Computed values

Within GGA-PBEsol, a (100)-cut slab of VZnGa2 (~9 Å thick, outermost V replaced by Ti) (remark: doubtful) is found to have a maximum site-projected spin moment of 0.552 μ_B.

Within HSE06, GdLuO3 (#62) is found to have a maximum site-projected spin moment of 6.925 μ_B.

Within vdW-DF-C09, Sc2ZnVO6 (#1) is found to have a maximum site-projected spin moment of 0.881 μ_B.

A neutral missing phosphorus atom (V_P) (4-fold site) in CsCd4P3 (#123) (32-atom host supercell) was studied in r²SCAN, where its maximum site-projected spin moment equals 0.076 μ_B.

The (100) surface of Ca2CuF8 (C2/m) (8.9 Å film) was studied in PBEsol+D3(BJ), where its maximum site-projected spin moment equals 0.484 μ_B.

rhombohedral chromium trichloride (#148) was studied in LDA, where its maximum site-projected spin moment equals 2.694 μ_B. In the lab, it shows an ordered moment of 2.86 μB (single crystal, for Cr, 5.5 K, single-crystal neutron diffraction).

Within r²SCAN, substitutional tantalum on the tungsten site (Ta_W) in triclinic copper(II) tungstate (#2) (1/4 substitution) (remark: not the ground state) is found to have a maximum site-projected spin moment of 0.699 μ_B.

Within r²SCAN+rVV10, a CsFeGaF6(11-20) slab (#149) (thickness t = 8.1 Å) is found to have a maximum site-projected spin moment of 3.578 μ_B.

Mn3Al9Si (P63/mmc) was studied in r²SCAN+rVV10 (remark: doubtful: the moment doesn't fit the electron count, so bands are partly filled on this k-mesh), where its maximum site-projected spin moment equals 1.961 μ_B.

a Cs2MoOBr5(100) slab (#107) (thickness t = 11.2 Å) was studied in HSE06, where its maximum site-projected spin moment equals 0.480 μ_B.

Within HSE06, a ScCoNiGe2(100) slab (#119) (thickness t = 3.8 Å) (remark: doubtful) is found to have a maximum site-projected spin moment of 1.836 μ_B.

Within r²SCAN+rVV10, a neutral missing nitrogen atom (V_N) (6-fold site) in Ca3MnN3 (#63) (56-atom host supercell) is found to have a maximum site-projected spin moment of 2.934 μ_B.

Within GGA-PBEsol, a Rb4IrO4(010) slab (#12) (thickness t = 9.7 Å) (remark: doubtful: two programs disagree under PBEsol) is found to have a maximum site-projected spin moment of 1.130 μ_B.

Within GGA-PBEsol, BaMo2F8 (#71) (remark: not the ground state) is found to have a maximum site-projected spin moment of 1.851 μ_B.

Substitutional antimony on the silicon site (Sb_Si) in Ag2ZnSiTe4 (#121) (1/5 substitution) was studied in DD-RSH-CAM, where its maximum site-projected spin moment equals 0.132 μ_B.

Within GAM, Li3CeBi2 (C2/m) is found to have a maximum site-projected spin moment of 1.171 μ_B.

paramontroseite vanadium dioxide was studied in HSEsol, where its maximum site-projected spin moment equals 0.882 μ_B.

Within GGA-PBEsol, the neutral copper interstitial (Cu_i) in B3 titanium monocarbide (54-atom host supercell) (remark: doubtful) is found to have a maximum site-projected spin moment of 0.000 μ_B.

L12 Fe3Pt was studied in HSE06, where its maximum site-projected spin moment equals 3.238 μ_B. Measurements on it find an ordered moment of 2.7 μB (for Fe).

VPt2Se4Te2 (#12) was studied in HSEsol, where its maximum site-projected spin moment equals 1.910 μ_B.

Within HSE06, substitutional chlorine on the oxygen site (Cl_O) (site 2 of 3) in La2WO6 (#14) (4.17% Cl-doped) (remark: doubtful: differences from other cells or methods may come from unequal k-meshes, smearings or other settings) is found to have a maximum site-projected spin moment of 0.452 μ_B.

Within GGA-PBEsol, KOsF6 (R-3) is found to have a maximum site-projected spin moment of 2.074 μ_B.

The (001) surface of TlMnCl3 (Pnma) (14.4 Å film) was studied in GGA-PBEsol, where its maximum site-projected spin moment equals 4.392 μ_B.

Substitutional barium on the cesium site (Ba_Cs) in CsK2CoO2 (#139) (1/5 substitution) was studied in GGA-PBEsol, where its maximum site-projected spin moment equals 1.613 μ_B.